Computed values

Compound  Space group  Method  Result  measured
intermetallic Li13Pd3  P4/mmm  r2SCAN meta-GGA  density 2.66 g/cm^3; energy above the convex hull of competing phases 11 meV atom⁻¹; crystal binding energy relative to isolated atoms 2.25 eV/atom; total density of states (TDOS) at E_F 0.28 per eV per atom  -
CI4  I-42m  r2SCAN+rVV10  density 4.72 g/cm^3; energy above the convex hull of competing phases 548 meV atom⁻¹; crystal binding energy relative to isolated atoms 2.16 eV/atom  CI4 (phase not stated): density 4.34 g/cm³
thallium silver iodide (TlAgI2)  I4/mcm  HSE06 hybrid DFT  computed band gap E_g 2.24 eV  -
lithium tin phosphide (LiSnP)  R-3m  rev-vdW-DF2  density 4.17 g/cm^3; total density of states (TDOS) at E_F 0.062 per eV per atom  -
rubidium yttrium sulfide (RbYS2)  R-3m  r2SCAN meta-GGA  atomic volume 27.4 Å3/atom  volume 26.95 Å³/atom (302 K, diffraction)
LaCo2Ge2  I4/mmm  r2SCAN meta-GGA  density 7.69 g/cm^3; energy above the convex hull of competing phases -19 meV atom⁻¹; crystal binding energy relative to isolated atoms 4.76 eV/atom; total density of states (TDOS) at E_F 0.61 per eV per atom  -
MoP2  C2/m  r2SCAN meta-GGA  atomic volume 14.6 Å3/atom  -
cesium lithium iron oxide (CsLiFe2O4)  Pma2  r2SCAN meta-GGA  computed band gap E_g 2.54 eV  -
(100)-oriented rock-salt YS surface  -  DFT (PBE)  surface formation energy 0.53 J m⁻²  -
Rb2PdI2Br4  I4/mmm  HSE06 hybrid DFT  computed band gap E_g 1.05 eV  -
intermetallic ScAgSn  P-62m  r2SCAN meta-GGA  magnetic moment 0.00 μ_B/atom  -
iridium iodide (IrI3)  C2/m  r2SCAN+D4  magnetic moment 0.00 μ_B/atom  -